DFT results

r2SCAN+U+rVV10 predicts that CsCoI4 [P-1] has an average volume per atom of 41.6 Å^3/atom. r2SCAN+U gives Mn2CuF6 [Cmc2_1] an average volume per atom of 12.8 Å^3/atom. r2SCAN+U predicts that VCrBO7 [P1] (without spin polarization) has an average volume per atom of 14.0 Å^3/atom. DFT-r2SCAN predicts that AlLiF4 [Cmcm] has an average volume per atom of 10.9 Å^3/atom. DFT-HSE06 predicts that La2AlO3N [I4mm] has an average volume per atom of 12.8 Å^3/atom. DFT-r2SCAN predicts that BeVTa [Imma] has an average volume per atom of 13.3 Å^3/atom. HSEsol predicts that Tl4RbF5 [I4/mmm] has an average volume per atom of 21.8 Å^3/atom. DFT-r2SCAN gives SnIrGd [P-62m] an average volume per atom of 21.4 Å^3/atom. DFT-r2SCAN gives IrO2H [R3m] an average volume per atom of 9.5 Å^3/atom. As measured, SbSeI (Pnma) has a volume of 31.15 Å³/atom (diffraction). r2SCAN+D4 gives SbSeI [Pnma] an average volume per atom of 32.5 Å^3/atom. DFT-r2SCAN predicts that ReOCN [P31m] has an average volume per atom of 12.8 Å^3/atom. Experimentally, Li5TlO4 (P42/nmc) has a volume of 10.34 Å³/atom (diffraction). DFT-r2SCAN gives Li5TlO4 [Pmmn] an average volume per atom of 11.0 Å^3/atom.